{"formula": "CdTe", "case": "+1.5% (001) biaxial strain, out-of-plane dimension fixed", "xc": "PBEsol+D3", "remark": "without LO-TO splitting", "highest phonon wavenumber at q = 0 (without LO–TO splitting) [1/cm]": 142, "lab value": "unstrained CdTe (F-43m): highest zone-centre phonon 141 cm⁻¹ (Raman scattering)"}
{"formula": "VMoN2", "sg": "P-6m2", "xc": "revTPSS", "density of electronic states g(E) within roughly 0.2 eV on either side of the Fermi level [states/eV per atom]": 0.607}
{"formula": "W2C", "sg": "Pnnm", "xc": "r2SCAN", "formation enthalpy [eV per atom]": -0.02, "lab value": "W2C (phase not stated): formation enthalpy -6.3 kcal/mol (298 K, combustion calorimetry)"}
{"formula": "Ga2TeSe", "sg": "P-6m2", "case": "uniaxially strained by -1.6% along [1-100]", "xc": "PBE+D3(BJ)", "strain energy [meV per atom]": 1.786, "longitudinal stress in uniaxial tension (+) or compression (−) [GPa]": -1.211}